Simulation summary

Ge4H, two-dimensional (2D) nanosheet, H → Cl in the outermost H layer / optB88-vdW / work function φ: 5.89 eV
Ni3Al4 [C2/m], (001) surface, 4.6 Å film / PBE / work function φ: 4.39 eV
MnP-type platinum monogermanide, (001)-oriented surface, 9.1 Å thick film / r2SCAN+rVV10 / work function φ: 4.83 eV
Zr2GeSi3 [C2/m], (001) surface, 22.3 Å film / PBE / work function φ: 4.19 eV
Heusler SnCo2Ti, (110)-oriented surface, 6.4 Å thick film / PBE / work function φ: 4.03 eV
CoAl6 intermetallic [I4/mmm, No. 139], (100)-oriented surface, 4.2 Å thick film / optB88-vdW / work function φ: 4.03 eV
Si2CGe [P3m1, No. 156], (11-20)-oriented surface, 3.4 Å thick film / LDA / work function φ: 4.72 eV
ThSb2 (thorium diantimonide), (100) surface slab, with a thickness of about 9 Å / r2SCAN / work function φ: 4.94 eV
TiVWN3 [Amm2], (010) surface, 8.5 Å film / PBE / work function φ: 4.13 eV
magnesium copper tin selenide MgCu2SnSe4 [C2/m, No. 12], (100)-oriented surface, 19.0 Å thick film / PBE / work function φ: 5.37 eV
Ag2Al3 intermetallic, (001) surface slab, ~10 Å thick, indexed on the ordered crystal's axes / r2SCAN / work function φ: 4.23 eV
RhCuAl4 [I422], (100) surface, 6.0 Å film / revPBE / work function φ: 4.05 eV
Pt (platinum), (001) surface slab, approximately 10 Å thick, with Cu on the outermost Pt sites / LDA / work function φ: 4.72 eV
LiZrNbCu intermetallic [Pmm2, No. 25], (010)-oriented surface, 15.2 Å thick film / LDA / work function φ: 3.69 eV
tantalum tungsten selenide TaWSe4 [C2/m, No. 12], two-dimensional (2D) nanosheet, 1 monolayer / LDA / work function φ: 5.75 eV
CaSiGe [R3m, No. 160], (11-20)-oriented surface, 7.8 Å thick film / r2SCAN+D3(BJ) / work function φ: 3.17 eV
Fe2CoNi intermetallic [Cmcm, No. 63], (001)-oriented surface, 4.0 Å thick film / r2SCAN / work function φ: 4.83 eV
Nb2CN [C2/m, No. 12], (100)-oriented surface, 20.0 Å thick film / PBE / work function φ: 3.45 eV
MnP (manganese phosphide) [Pnma, No. 62], (001)-oriented surface, 5.8 Å thick film / LDA / work function φ: 5.10 eV
tellurium-I, (0001)-oriented surface, 9.9 Å thick film / r2SCAN / work function φ: 4.66 eV [experimental value: Te (P3121): work function 4.95 eV]
ordered In0.5Al0.5Bi [Amm2, No. 38], (010)-oriented surface, 12.1 Å thick film / PBE+D3(BJ) / work function φ: 3.99 eV
ScAg2 intermetallic, (001) surface slab, approximately 14 Å thick, with Zn on the outermost Ag sites / PBE / work function φ: 4.46 eV
molybdenum iron phosphide MoFeP [Pnma, No. 62], (010)-oriented surface, 5.5 Å thick film / PBE (remark: doubtful) / work function φ: 4.56 eV
orthorhombic palladium monosilicide, (010)-oriented surface, 5.2 Å thick film / PBE / work function φ: 4.57 eV
WGeSi [C2/m], (100) surface, 12.4 Å film / PBEsol / work function φ: 4.54 eV
ThGe2 [Cmmm], (100) surface, 8.0 Å film / r2SCAN+D3(BJ)-ATM / work function φ: 4.10 eV
iron cobalt boride FeCo3B2 [Fmm2, No. 42], (110)-oriented surface, 3.6 Å thick film / r2SCAN / work function φ: 4.30 eV
CuAu-type PtNi, (110)-oriented surface, 11.4 Å thick film / PBEsol / work function φ: 5.43 eV
Sn2Ge2H, two-dimensional (2D) nanosheet, H → F in the outermost H layer / PBEsol (remark: doubtful) / work function φ: 7.47 eV
Cu2MnSn intermetallic [Cmcm, No. 63], (001)-oriented surface, 8.6 Å thick film / WC / work function φ: 4.31 eV
ordered MgSn0.5Si0.5N2 [I-4, No. 82], (100)-oriented surface, 7.1 Å thick film / PBEsol / work function φ: 5.44 eV
RhPtAl2 intermetallic [P4/mmm, No. 123], (110)-oriented surface, 8.8 Å thick film / PBEsol / work function φ: 4.84 eV